First-principles data

PBEsol gives rhombohedral GaInSe3 (R-3c, no. 167) (remark: doubtful: it includes the strain energy of another functional's geometry) a formation energy from the elements of -0.35 eV per atom. PBE+D3(BJ) predicts that trigonal InScGeS (P3m1, no. 156) has a formation energy from the elements of -0.71 eV per atom. LDA gives rhombohedral Al5P2As2Sb (R3m, no. 160) a formation energy from the elements of -0.41 eV per atom. PET-OMat-S (machine-learned potential) gives orthorhombic PdPtMn2 (Pmmm, no. 47) (remark: doubtful: it relaxed to a cell whose proportions differ from the given one's by over 8%) a formation energy from the elements of -0.30 eV per atom. MACE-MPA-0 (machine-learned potential) gives tetragonal K3Br2I (I4/mmm, no. 139) a formation energy from the elements of -1.79 eV per atom. PBEsol predicts that hexagonal SiNiGe (P63/mmc, no. 194) has a formation energy from the elements of 0.16 eV per atom. r²SCAN gives trigonal WTiN2 (P3m1, no. 156) a formation energy from the elements of -1.08 eV per atom. WC gives CoPtPd2Si4 (Pm) (remark: doubtful: it includes the strain energy of another functional's geometry) a formation energy from the elements of -0.63 eV per atom. PET-OMat-S (machine-learned potential) gives tetragonal Cu2AgBr3 (I-4m2, no. 119) a formation energy from the elements of -0.39 eV per atom. PBE+D3 gives trigonal InBNP (P3m1, no. 156) a formation energy from the elements of 0.36 eV per atom. SevenNet-0 (machine-learned potential) predicts that monoclinic Sn2Au3Ag3 (Pm, no. 6) has a formation energy from the elements of -0.08 eV per atom. TPSS gives tetragonal Cu2Mg3O5 (I4/mmm, no. 139) (remark: doubtful: it includes the strain energy of another functional's geometry) a formation energy from the elements of -1.89 eV per atom. PBE gives tetragonal Co6MoW (P4/mmm, no. 123) (remark: doubtful) a formation energy from the elements of -0.03 eV per atom. r²SCAN gives trigonal AlGa4InAs6 (P3m1, no. 156) a formation energy from the elements of -0.44 eV per atom. MACE-MPA-0 (machine-learned potential) gives hexagonal Ru2GeO (P-6m2, no. 187) a formation energy from the elements of -0.12 eV per atom. SevenNet-l3i5 (machine-learned potential) predicts that tetragonal InPt5Si (P4/mmm, no. 123) has a formation energy from the elements of -0.55 eV per atom. PBE predicts that rhombohedral TiZnCTe (R3m, no. 160) has a formation energy from the elements of 0.24 eV per atom. PBE+D3(BJ) gives SrPbSn2O6 (I-42m) (remark: doubtful: it includes the strain energy of another functional's geometry) a formation energy from the elements of -1.90 eV per atom. PBE gives monoclinic Ga3InO6 (Cm, no. 8) a formation energy from the elements of -1.68 eV per atom. PBE predicts that orthorhombic GaLaO3 has a formation energy from the elements of -2.68 eV per atom. LDA gives orthorhombic Ge2ZrTiO6 (Amm2, no. 38) (remark: doubtful: it includes the strain energy of another functional's geometry) a formation energy from the elements of -2.54 eV per atom. MACE-MPA-0 (machine-learned potential) gives tetragonal Bi2O2Te (I4/mmm, no. 139) a formation energy from the elements of -1.04 eV per atom. LDA predicts that orthorhombic NbTiO4 (Cmmm, no. 65) (remark: doubtful: it includes the strain energy of another functional's geometry) has a formation energy from the elements of -3.20 eV per atom. PET-MAD-S 1.6 (machine-learned potential) predicts that SiGe (P63/mmc) has a formation energy from the elements of 0.49 eV per atom. rVV10 predicts that trigonal SnPb2I6 (P-3m1, no. 164) has a formation energy from the elements of -0.96 eV per atom. LDA gives V2WMoS8 (P-6m2) (remark: doubtful) a formation energy from the elements of -1.25 eV per atom. PBEsol gives NiSi (P63/mmc) (started as NiAs type) a formation energy from the elements of -0.47 eV per atom. Experimentally, NiSi (Pnma) has a formation enthalpy of -86.3 kJ/mol. PBE gives orthorhombic Ga6NP5 (C222, no. 21) a formation energy from the elements of -0.34 eV per atom. PBE predicts that cubic Cr2RbO6 (Fd-3m, no. 227) (remark: doubtful: it includes the strain energy of another functional's geometry) has a formation energy from the elements of -1.79 eV per atom. MACE-MPA-0 (machine-learned potential) gives cubic MnW3 (Pm-3n, no. 223) a formation energy from the elements of 0.10 eV per atom. LDA predicts that trigonal YScO3 (P3m1, no. 156) has a formation energy from the elements of -3.90 eV per atom. PBE predicts that hexagonal NiLaP (P63/mmc, no. 194) has a formation energy from the elements of -1.19 eV per atom.